At the r2SCAN level, FeMn₄Ge₃ [P-31m] shows a largest atom-resolved magnetic moment of 3.45 μB, a magnetic polarization J of 1.58 T, a magnitude of the spin polarization at the Fermi level of 15 % and an energy advantage of parallel spin alignment over the best alternative arrangement of 90 meV per magnetic atom. Measurements on Mn0.8Fe0.2Ge0.6 (alloy, P63/mcm) find a saturation moment per atom of 1.312 μB (Sucksmith balance).
At the r2SCAN level, τ-MnAl [P4/mmm] shows a largest atom-resolved magnetic moment of 3.16 μB, a magnetic polarization J of 0.00 T, a magnitude of the spin polarization at the Fermi level of 0.00 % and an energy advantage of parallel spin alignment over the best alternative arrangement of -47 meV per magnetic atom. Experimentally, MnAl (L1_0, P4/mmm) has a saturation magnetisation of 0.704 T (298 K). Experimentally, MnAl (τ, P4/mmm) has an ordered moment of 1.94 μB (for Mn).
At the r2SCAN level, Co5Al4Si [P4/mmm] (remark: the magnetic order is undecided) shows a largest atom-resolved magnetic moment of 0.73 μB, a magnetic polarization J of 0.18 T, a magnitude of the spin polarization at the Fermi level of 60 % and an energy advantage of parallel spin alignment over the best alternative arrangement of 1 meV per magnetic atom.
According to HSE06, TiNi₄GeO₈ [F-43m] has a largest atom-resolved magnetic moment of 1.71 μB, a magnetic polarization J of 0.00 T and an energy advantage of parallel spin alignment over the best alternative arrangement of -1 meV per magnetic atom.
At the r2SCAN level, η-Cu₂Ti₄O (remark: the magnetic order is undecided) shows a largest atom-resolved magnetic moment of 0.38 μB, a magnetic polarization J of 0.28 T, a magnitude of the spin polarization at the Fermi level of 23 % and an energy advantage of parallel spin alignment over the best alternative arrangement of 3 meV per magnetic atom.
At the r2SCAN level, MnFeSi2 [P21] shows a largest atom-resolved magnetic moment of 1.99 μB, a magnetic polarization J of 0.81 T, a magnitude of the spin polarization at the Fermi level of 67 % and an energy advantage of parallel spin alignment over the best alternative arrangement of 21 meV per magnetic atom.
According to r²SCAN+U, FeCuPb₂Sr₂O₆ [Pnc2] has a largest atom-resolved magnetic moment of 3.86 μB, a magnetic polarization J of 0.00 T and an energy advantage of parallel spin alignment over the best alternative arrangement of -215 meV per magnetic atom.
At the r²SCANh level, MnBa₂Te₃ [Pnma] shows a largest atom-resolved magnetic moment of 4.43 μB, a magnetic polarization J of 0.00 T and an energy advantage of parallel spin alignment over the best alternative arrangement of -23 meV per magnetic atom.
At the r2SCAN level, FeDyC₂ [Amm2] (remark: 4f moments left out) shows a largest atom-resolved magnetic moment of 1.77 μB, a magnetic polarization J of 0.00 T, a magnitude of the spin polarization at the Fermi level of 0.00 % and an energy advantage of parallel spin alignment over the best alternative arrangement of -20 meV per magnetic atom.
According to r²SCAN+U, SnV3O9 [Cc] (remark: the magnetic order is undecided) has a largest atom-resolved magnetic moment of 0.56 μB, a magnetic polarization J of 0.06 T and an energy advantage of parallel spin alignment over the best alternative arrangement of 1 meV per magnetic atom.
At the r²SCAN+U level, Fe₄Li₅Si₆O₂₀ [P1] (remark: the magnetic order is undecided) shows a largest atom-resolved magnetic moment of 3.92 μB, a magnetic polarization J of 0.25 T and an energy advantage of parallel spin alignment over the best alternative arrangement of -7 meV per magnetic atom.
According to r2SCAN, Ca2GaGeN [P21/m] (remark: the magnetic order is undecided) has a largest atom-resolved magnetic moment of 0.02 μB, a magnetic polarization J of 0.03 T and a magnitude of the spin polarization at the Fermi level of 56 %.
At the r2SCAN level, olivine-type Mn₂SiS₄ shows a largest atom-resolved magnetic moment of 4.34 μB, a magnetic polarization J of 0.00 T and an energy advantage of parallel spin alignment over the best alternative arrangement of -64 meV per magnetic atom.
At the r2SCAN level, SnVNbC [P-3m1] (remark: the magnetic order is undecided) shows a largest atom-resolved magnetic moment of 0.36 μB, a magnetic polarization J of 0.00 T, a magnitude of the spin polarization at the Fermi level of 0.00 % and an energy advantage of parallel spin alignment over the best alternative arrangement of -1 meV per magnetic atom.
At the r²SCAN+U level, MnP₃O₉ [Cc] (remark: the magnetic order is undecided) shows a largest atom-resolved magnetic moment of 3.38 μB, a magnetic polarization J of 0.10 T and an energy advantage of parallel spin alignment over the best alternative arrangement of 0.0 meV per magnetic atom.
At the r2SCAN level, AlCoFe₄ [P4/mmm] shows a largest atom-resolved magnetic moment of 2.91 μB, a magnetic polarization J of 1.97 T, a magnitude of the spin polarization at the Fermi level of 47 % and an energy advantage of parallel spin alignment over the best alternative arrangement of 5 meV per magnetic atom.
According to r²SCAN+U+rVV10, W₃Bi₁₇O₃₄ [P1] (remark: the magnetic order is undecided) has a largest atom-resolved magnetic moment of 0.34 μB, a magnetic polarization J of 0.01 T and an energy advantage of parallel spin alignment over the best alternative arrangement of 0.0 meV per magnetic atom.
According to r2SCAN, NiPbF₆ [R-3] has a largest atom-resolved magnetic moment of 1.70 μB, a magnetic polarization J of 0.00 T and an energy advantage of parallel spin alignment over the best alternative arrangement of -5 meV per magnetic atom.
According to r2SCAN, Co₂Fe₉ [C2/m] has a largest atom-resolved magnetic moment of 2.84 μB, a magnetic polarization J of 2.52 T, a magnitude of the spin polarization at the Fermi level of 50 % and an energy advantage of parallel spin alignment over the best alternative arrangement of 129 meV per magnetic atom.
According to r2SCAN, Mn₂TaB₄ [Immm] has a largest atom-resolved magnetic moment of 2.35 μB, a magnetic polarization J of 0.88 T, a magnitude of the spin polarization at the Fermi level of 20 % and an energy advantage of parallel spin alignment over the best alternative arrangement of 61 meV per magnetic atom.
According to r2SCAN, Ga₂Sc₆N [Fm-3m] (remark: the magnetic order is undecided) has a largest atom-resolved magnetic moment of 0.08 μB, a magnetic polarization J of 0.08 T, a magnitude of the spin polarization at the Fermi level of 4 % and an energy advantage of parallel spin alignment over the best alternative arrangement of 1 meV per magnetic atom.
At the r2SCAN level, TiPt5Be4 [P4/mmm] shows a largest atom-resolved magnetic moment of 0.61 μB, a magnetic polarization J of 0.00 T, a magnitude of the spin polarization at the Fermi level of 0.00 % and an energy advantage of parallel spin alignment over the best alternative arrangement of -5 meV per magnetic atom.
At the r²SCAN+U level, W₂ZnCuO₈ [P1] shows a largest atom-resolved magnetic moment of 0.74 μB, a magnetic polarization J of 0.00 T and an energy advantage of parallel spin alignment over the best alternative arrangement of -2 meV per magnetic atom.
At the r²SCAN+U level, Fe₄SrBaO₈ [P-31m] shows a largest atom-resolved magnetic moment of 3.65 μB, a magnetic polarization J of 0.00 T and an energy advantage of parallel spin alignment over the best alternative arrangement of -322 meV per magnetic atom.